Computed values

| compound | symmetry | case | functional | remark | result | experiment |
|---|---|---|---|---|---|---|
| Li2TeI6 | R-3, no. 148 | sheet, 1-layer | HSE06+D3 | - | theoretical band-gap energy 2.87 eV | - |
| Fe4ZnGa | C2/m | (100) surface, 10.5 Å film | HSE06 | - | magnetic moment per atom 1.86 μ_B/atom | - |
| Cr2Ti4C3N3 | P3m1, no. 156 | - | PBEsol+DMFT | - | maximum long-time d-shell magnetic moment in the paramagnetic phase 2.427 μB; largest instantaneous d-shell magnetic moment 2.784 μB | - |
| Sn2Sc6Si | P31m, no. 157 | scandium-site niobium (12-fold site), 1-in-18 replacement | r²SCAN | - | D(E) averaged from about 0.4 eV below to about 0.4 eV above EF 1.131 states/eV per atom | - |
| Al2In3Ti3 | - | (10-10) film, ~13 Å thick, indexed on the ordered crystal's axes, outermost Al replaced by Rh | r²SCAN | doubtful: the average over energy may be far from the value at the Fermi level itself, and can even change the other way | D(E) averaged from about 0.2 eV below to about 0.2 eV above EF 0.673 states/eV per atom | - |
| Pt2MgCa2(100) surface | Immm, no. 71 | film 4.3 angstroms in thickness | HSE06 | - | theoretical band-gap energy 0.00 eV | - |
| ordered Y3Sc0.5Ga0.5N4 | P2/m, no. 10 | neutral lithium interstitial defect, 32-atom cell, chemical potentials of the pure elements | HSE06 | doubtful: it includes the strain energy of another functional's geometry | E_form 0.60 eV | - |
| Y3Ag2PdSi2Ge | Amm2 | - | r²SCAN | - | D(E) averaged from about 0.4 eV below to about 0.4 eV above EF 0.362 states/eV per atom; ΔH_mix relative to Y3Ag3Si2Ge (P-62m) and Y3Pd3Si2Ge (P-62m) 2.945 meV per atom | - |
| ordered Cd0.875Hg0.125Se0.875Te0.125 | P3m1, no. 156 | cadmium-site lithium (site 1 of 7), 1-in-21 replacement | r²SCAN | - | theoretical widest band gap in the vicinity of the Fermi level 0.654 eV; theoretical energy gap between occupied and unoccupied states 0.000 eV | - |
| GaAl3P2Sb2 | Cm | - | r²SCAN | - | theoretical minimum direct band gap 1.031 eV | - |
| AlPt9Nb2 | P4/mmm, no. 123 | platinum-site zinc (site 3 of 4), 1-in-18 replacement | r²SCAN | - | D(E) averaged from about 0.4 eV below to about 0.4 eV above EF 0.724 states/eV per atom | - |
| PdHf | Cmcm, no. 63 | - | r²SCAN | - | D(E) averaged from about 0.4 eV below to about 0.4 eV above EF 0.599 states/eV per atom | - |
| Zn2CdO3 | Pm, no. 6 | - | r²SCAN | - | unit cell dimension a 5.787 Å; length of lattice vector b 3.315 Å; c-axis lattice parameter 8.215 Å | - |
| ordered PtS0.5Se1.5 | - | neutral selenium-site vacancy (site 1 of 6) in a sheet, 36-atom simulation cell | HSE06 | - | distance between the outermost atomic planes 2.810 Å; average outward movement of the atoms coordinating the defect site -0.031 Å; largest displacement of a host atom 0.108 Å | - |
| CsCl-type InRh | Pm-3m, no. 221 | - | SCAN+rVV10 | - | D(E) averaged from about 0.4 eV below to about 0.4 eV above EF 0.488 states/eV per atom | - |
| Ti3Nb2Ge3 | P63/mcm | neutral Ge vacancy, 32-atom cell | r²SCAN | - | average outward movement of the atoms coordinating the defect site -0.025 Å; largest displacement of a host atom 0.102 Å | - |
| AuVZr2N | P4/mmm, no. 123 | - | PBEsol | - | elastic modulus C33 393.4 GPa; elastic modulus C44 73.06 GPa; isotropic Poisson ratio (VRH) 0.313 | - |
| Ra2TeF2(101) surface | I4/mmm, no. 139 | film 8.5 angstroms in thickness | HSE06 | - | E_surf 0.43 J/m² | - |
| Nb2PdS6 | C2/m, no. 12 | sulfur-site bismuth (site 2 of 3), 1-in-18 replacement | PET-OMat-S (machine-learned potential) | doubtful: it includes the strain energy of another functional's geometry | substitution energy 1.52 eV | - |
| RhSb3S8 | R-3m, no. 166 | sheet, 2-layer slab | HSEsol | - | D(E) averaged from about 0.2 eV below to about 0.2 eV above EF 0.367 states/eV per atom | - |
| CoAgCl3 | Cmc21, no. 36 | - | PBEsol | not the ground state | directionally averaged hole effective mass (harmonic mean) 2.715 mₑ; max. atomic spin moment ms 2.380 μB | - |
| BiCuBaAs(100) surface | P4/nmm, no. 129 | film 6.5 angstroms in thickness | vdW-DF2 | doubtful: it includes the strain energy of another functional's geometry | E_surf 0.51 J/m² | - |
| Mo5Ge3 | C2/c, no. 15 | germanium-site bismuth (next to 10 Mo), 1-in-12 replacement | r²SCAN+SOC | - | D(E) averaged from about 0.4 eV below to about 0.4 eV above EF 0.686 states/eV per atom | - |
| Cu4PdMn | F-43m, no. 216 | manganese-site rhenium, 1-in-4 replacement | r²SCAN+rVV10 | - | substitution energy 2.00 eV | - |
| K3Sb2(110) surface | C2/c, no. 15 | film 12.9 angstroms in thickness | PBEsol | - | theoretical band-gap energy 0.00 eV | - |
| zinc oxide | - | - | HSE06 | - | V/N 11.9 Å3/atom | volume = 11.80 Å³/atom (diffraction) |
| Cu2Au4Sr3 | C2/m, no. 12 | - | r²SCAN+D3(BJ)-ATM+SOC | - | V/N 23.8 Å3/atom | - |
| TiZrN(100) surface | Pmmn, no. 59 | film 9.5 angstroms in thickness | r²SCAN | - | work function Φ 2.89 eV | - |
| MnPbMg2O6 | R3, no. 146 | - | r²SCAN | - | max. atomic spin moment ms 2.656 μB | - |
| RuMn4Nb5 | P4/mmm, no. 123 | - | PBEsol | - | elastic modulus C33 428.6 GPa; elastic modulus C44 65.20 GPa; isotropic Poisson ratio (VRH) 0.336; polycrystalline P-wave velocity 6.301 km s⁻¹; transverse elastic wave velocity in the polycrystal 3.133 km s⁻¹; Debye temperature (elastic) 432.3 K | - |
| Zn7S3Te4 | Imm2 | - | vdW-DF3-opt2 | doubtful: it includes the strain energy of another functional's geometry | ΔEf -0.56 eV/atom | - |
| BaPdCuSb2 | P4/nmm | (100) surface, 4.7 Å film | LDA | doubtful: it includes the strain energy of another functional's geometry | E_surf 0.79 J/m² | - |